Compound  Space group  System  experiment  Theory  Remark  Result
perovskite LuMnO3  -  -  -  r2SCAN  -  ρ 8.45 g cm⁻³; formation energy with respect to competing phases 33 meV/atom; E_coh 6.21 eV per atom
Cr4SeS5  Iba2  -  -  HSE06  -  computed minimum direct band gap 1.15 eV
CuGaAs2Se2  Cm  -  -  HSE06  -  computed minimum direct band gap 1.52 eV
VCrGaN  P6_3mc  -  -  r2SCAN  -  ρ 6.62 g cm⁻³; formation energy with respect to competing phases 85 meV/atom; E_coh 4.60 eV per atom; DOS at E_F 0.39 per eV per atom
FeSn2Ge  P-3m1  -  -  r2SCAN  the magnetic order is undecided  largest local moment 2.29 Bohr magnetons; net magnetization 0.00 T; magnitude of the spin polarisation P at the Fermi energy 0.00 %; min(E_non-FM) − E_FM -13 meV per magnetic atom
Ti3SiO8  P21/m  -  -  r²SCAN+U  -  volume per atom 11 Å3/atom
LaBiZnO4  Pnma  spin polarisation off  -  r²SCAN+rVV10  -  ρ 7.04 g cm⁻³; E_coh 5.06 eV per atom
Mo3B4O15  Pm  -  -  r2SCAN  -  K_0 28 GPa
MgAlNbWN4  P3m1  -  -  r2SCAN  -  ρ 7.79 g cm⁻³; formation energy with respect to competing phases 94 meV/atom; E_coh 6.04 eV per atom; DOS at E_F 0.03 per eV per atom
L12 TiPd3  Pm-3m  -  -  r2SCAN  -  ρ 10.33 g cm⁻³; formation energy with respect to competing phases 9 meV/atom; E_coh 4.90 eV per atom; DOS at E_F 0.30 per eV per atom
SrGa2TiO6  R3m  spin polarisation off  -  r2SCAN  -  ρ 5.44 g cm⁻³; E_coh 5.64 eV per atom
Y6RhO12  R-3  -  -  HSE06  -  computed bandgap 1.4 eV
VSeS  P63mc  -  -  r²SCAN+rVV10  the magnetic order is undecided  net magnetization 0.0 μB/atom
K3InAs2  Ibam  -  -  QSGW with the vertex  -  bandgap E_g (QSGW + vertex) 1.69 eV; minimum direct band gap from QSGW with vertex corrections 1.69 eV
LiAgSn2F10·2H2O  P1  -  -  r2SCAN  -  volume per atom 11 Å3/atom
NbTl3Sn  R-3m  -  -  r2SCAN  -  ρ 9.58 g cm⁻³; formation energy with respect to competing phases 165 meV/atom; E_coh 3.09 eV per atom; DOS at E_F 0.20 per eV per atom
ZrNb2MnFe4  R3m  -  -  r2SCAN  -  K_0 143 GPa
monoclinic Cu2GeS3  -  -  band gap 1.59 eV (exciton photoluminescence)  r2SCAN  -  computed bandgap 0.4 eV
Sr7Al2Ti4V2As2O17  I4/mmm  -  -  r2SCAN  -  largest local moment 1.42 Bohr magnetons; net magnetization 0.00 T; min(E_non-FM) − E_FM -127 meV per magnetic atom
B2AsP  I-42d  -  -  derived from r²SCAN and from AFQMC on cohesion (with the RPA's size correction)  -  cohesive energy per unit volume (AFQMC) 0.39 eV/Å³
RuSi2O6  P2_1/c  -  -  r2SCAN  -  net magnetization 0.0 μB/atom
MnFe6H  I4/mmm  -  -  r2SCAN  -  net magnetization 2.4 μB/atom
LiFeSe2  Cm  -  -  HSE06  -  computed bandgap 1.8 eV
Na2MnNb2O5  R3m  -  -  r²SCAN+U  -  ρ 5.43 g cm⁻³; formation energy with respect to competing phases 48 meV/atom
SrTiCu  P4mm  -  -  r2SCAN  -  largest local moment 0.47 Bohr magnetons; net magnetization 0.00 T; magnitude of the spin polarisation P at the Fermi energy 0.00 %; min(E_non-FM) − E_FM -31 meV per magnetic atom
GaMo3N5  Cm  -  -  r2SCAN  -  formation energy from the elements -0.5 eV per atom
BiZn2RhO5  Cmcm  -  -  r²SCAN+rVV10  -  computed minimum direct band gap 1.56 eV
ZrVGe2  Pnnm  -  -  r2SCAN  -  volume per atom 17 Å3/atom
Sr2HgTl  Fm-3m  -  -  r²SCAN+rVV10  -  ρ 7.61 g cm⁻³; formation energy with respect to competing phases 0 meV/atom; E_coh 2.31 eV per atom; DOS at E_F 0.69 per eV per atom
Ca3IrO6  P2_1/c  -  -  r2SCAN  -  volume per atom 13 Å3/atom
Mn4Cu  I4/mmm  (105)-oriented surface  -  r2SCAN  -  E_vac − E_F 4.3 eV
SrGa4Bi2Sb2  P-3m1  -  -  r²SCAN+rVV10  -  ρ 6.28 g cm⁻³; formation energy with respect to competing phases 54 meV/atom; E_coh 3.05 eV per atom; DOS at E_F 0.04 per eV per atom